DFT results

| formula | symmetry | system | expt. | theory | remark | result |
|---|---|---|---|---|---|---|
| In1 La1 Mg2 Si1 (100) surface | #107 | 4.4 Å film | - | mBEEF | - | computed band gap 0.00 eV |
| Al6 Fe1 Ga2 | #189 | - | - | r2SCAN meta-GGA | - | lattice constant a 6.997 Å; lattice constant c 3.260 Å; density 4.291 g/cm³; mean distance to the nearest neighbour 2.509 Å; shortest distance between two atoms 2.422 Å |
| Ga1 Ir7 | #225 | - | - | DFT (PBEsol) | - | formation energy -0.07 eV/atom |
| Ga2BN3 | Imm2 | (100) surface, 4.4 Å film | - | DFT (PBEsol) | - | surface energy 1.81 J/m2 |
| ReB2-type RuB2 (10-10) surface | #194 | 10.0 Å film | - | DFT-LDA | doubtful: it includes the strain energy of another functional's geometry | surface energy 2.64 J/m2 |
| Ag1 Cd2 Ga1 Se4 (010) surface | #8 | 8.4 Å film | bulk Ag1 Cd2 Ga1 Se4 (Pmn21): band gap 1.7 eV (293 K, optical absorption edge) | r2SCAN meta-GGA | - | computed band gap 1.55 eV |
| Ag6 In1 Sb1 | #25 | neutral Ag on the In site (Ag_In), 32-atom cell | - | r2SCAN meta-GGA | - | density of states within about 0.4 eV of the Fermi level 0.270 states/eV per atom |
| Ru8GeSi7 | P4/mmm | - | - | SevenNet-l3i5 (machine-learned potential) | - | elastic constant C44 54.55 GPa; Poisson's ratio (Hill average) 0.394 |
| Ta6Zn7 | R-3m | Al substituting for Zn (6-fold site), 14.3% Al | - | HSE06 hybrid DFT | - | density of states within about 0.4 eV of the Fermi level 0.332 states/eV per atom |
| Ag1 Ca4 Cu3 F4 Te4 | #121 | - | - | PBEsol+D3 | doubtful | hole mass (harmonic mean over directions) 0.459 m_e |
| InAlN2 | Cm | neutral In vacancy (site 3 of 3), 32-atom cell | - | DFT (PBEsol) | - | computed gap between filled and empty levels 0.046 eV |
| Ag3 F7 Mn1 (010) surface | #8 | 10.6 Å film | - | HSE03 | - | largest spin moment on one atom 2.698 μB |
| stannite Cu2CdSnS4 | - | Ru incorporated on the Sn sublattice (Ru_Sn), 1 in 4 | - | HSE06 hybrid DFT | - | lattice constant a 5.589 Å; lattice constant c 10.78 Å; mean distance from the doped site to its 4 nearest neighbours 2.238 Å; change in volume per atom -2.202 % |
| Mg4 O7 Zn3 | #160 | - | - | r2SCAN meta-GGA | - | formation energy -2.40 eV/atom |
| Au8 Hf3 Sc3 | #38 | - | - | r2SCAN meta-GGA | - | mean distance from Hf to its 5 nearest neighbours 2.863 Å |
| ZrPd4Zn5 | P4/mmm | - | - | BEEF-vdW | - | density of states within about 0.2 eV of the Fermi level 0.418 states/eV per atom |
| Al1 In3 P1 Sb3 | #160 | - | - | r²SCAN+rVV10 | - | density of states within about 0.4 eV of the Fermi level 0.052 states/eV per atom |
| Au13 Pd3 | #38 | neutral Au vacancy (V_Au) (site 1 of 7), 32-atom cell | - | DFT (PBEsol) | - | density of states within about 0.4 eV of the Fermi level 0.334 states/eV per atom |
| MoPt2Ag | P4/mmm | neutral Pt-on-Mo antisite, 32-atom cell | - | r2SCAN meta-GGA | - | mean outward shift of the defect site's first shell of neighbours 0.015 Å; largest shift of a host atom 0.020 Å |
| Mo4SSe5Te2 | P1 | neutral Se vacancy (site 3 of 5), 24-atom cell, from the pure elements | - | DFT-LDA | doubtful: it includes the strain energy of another functional's geometry | formation energy 3.46 eV |
| Au1 Pd1 Sb2 | - | slab model of the (10-10) surface, about 15 Å thick, with Bi for the outermost Sb | - | r2SCAN meta-GGA | - | work function 4.14 eV |
| Hf1 N4 Ti2 Zr1 | #166 | neutral N vacancy (V_N) (next to 3 Ti and 3 Zr), 32-atom cell, from the pure elements | - | SevenNet-0 (machine-learned potential) | - | formation energy 2.93 eV |
| rorisite (CaFCl) | #129 | Se incorporated on the Cl sublattice (Se_Cl), under +1.2% of biaxial strain in the (001) plane, 1 in 8 | - | DFT (PBEsol) | - | net spin moment of the cell 1 μB |
| Br2 Cl1 Rb1 (010) surface | #8 | 5.1 Å film | - | mTASK | - | electron affinity 3.61 eV |
| Rb2 Sn1 Sr1 Te4 (100) surface | #121 | 13.0 Å film | - | DFT-LDA | - | electron affinity 4.18 eV |
| Cd1 O6 Sn1 W1 | #102 | neutral Cd vacancy (V_Cd), 36-atom cell | - | r²SCAN+D3(BJ)-ATM | - | net spin moment of the cell 1.998 μB; largest spin moment on one atom 0.511 μB |
| Bi1 La2 Te1 | #141 | neutral Bi on the Te site (Bi_Te), 32-atom cell | - | HISS | - | density of states within about 0.4 eV of the Fermi level 0.343 states/eV per atom |
| Mg2AlGa3O8 | Cm | - | - | r2SCAN meta-GGA | - | formation energy -2.58 eV/atom |
| Cu1 Se3 Te4 Y8 | #166 | neutral Te vacancy (V_Te) (site 2 of 2), 32-atom cell | - | r2SCAN meta-GGA | - | density of states within about 0.4 eV of the Fermi level 0.478 states/eV per atom |
| Mo1 Pt2 S5 Te1 | #8 | - | - | r²SCAN+rVV10 | - | mean distance from S to its 3 nearest neighbours 2.422 Å |
| Cs4AuBr3 | Cmmm | neutral Au vacancy, 32-atom cell, from the pure elements | - | SevenNet-0 (machine-learned potential) | - | formation energy -0.76 eV |
| Heusler TiCu2Al | - | Cd incorporated on the Al sublattice (Cd_Al), 1 in 8 | - | BEEF-vdW | - | density of states within about 0.4 eV of the Fermi level 0.483 states/eV per atom |